compound, space group, case, method, remark, result, lab value
CaNb2O6, Pbcn, -, vdW-DF-cx, -, atomic volume 12.4 Å3/atom, volume 12.41 Å³/atom (diffraction)
cubanite (CuFe₂S₃), Pnma, -, optB88-vdW, -, a-axis lattice constant 6.231 Å; b 10.942 Å; unit cell dimension c 6.337 Å, "a = 6.231, b = 11.117, c = 6.467 Å (single crystal, 293 K, single-crystal X-ray diffraction, on the paper's own axes)"
spinel cadmium chromium selenide, Fd3̄m, with r2SCAN cell and atomic positions, r2SCAN with independent particles and r2SCAN's gap, -, electronic dielectric constant 10.0, "electronic permittivity 11.3 (spinel, 80 K)"
CsCl-type RuGa, -, -, DFT (PBEsol), -, formation energy -0.30 eV per atom, "formation enthalpy -70.8 kJ/mol (give or take 0.024, by direct synthesis calorimetry)"
double perovskite barium nickel tungstate, -, -, optB86b-vdW, -, formation energy -2.52 eV per atom, -
boron subphosphide (B₆P), R3̄m, with r2SCAN cell and atomic positions, HSE06 hybrid DFT, -, theoretical band gap 3.22 eV, "band gap 3.4 eV (rhombohedral, 298 K, indirect)"
chalcostibite copper antimony disulfide, -, -, r2SCAN+D3, without LO-TO splitting, highest optical phonon frequency at Γ 350 cm^-1, "CuSbS2 (orthorhombic chalcostibite, Pnma): highest zone-centre phonon 332 cm⁻¹ (film, Raman spectroscopy)"
kyawthuite (bismuth antimonate), -, -, HSEsol, the highest of several in any direction, LO(Γ) frequency 787 cm^-1, -
orthorhombic antimony selenide, -, -, r2SCAN meta-GGA, -, theoretical smallest valence-to-conduction band separation at the same k-point 1.21 eV, "smallest direct gap 1.17 eV (orthorhombic, 298 K)"
gallium arsenide (GaAs), -, with r2SCAN cell and atomic positions, diffusion Monte Carlo, -, energy of cohesion 3.36 eV per atom, cohesive energy 3.26 eV per atom (bulk 3D crystal)
CrB-type niobium monoboride, -, -, r2SCAN meta-GGA, -, longitudinal acoustic velocity (vL) 8.56 km/s; shear wave velocity 5.28 km/s; ΘD 769 K, "Debye temperature 566 K (calorimetric, traces of Nb3B2, low-temperature specific heat)"
RuIn₃, P4₂/mnm, -, r2SCANh, -, theoretical smallest valence-to-conduction band separation at the same k-point 1.21 eV, -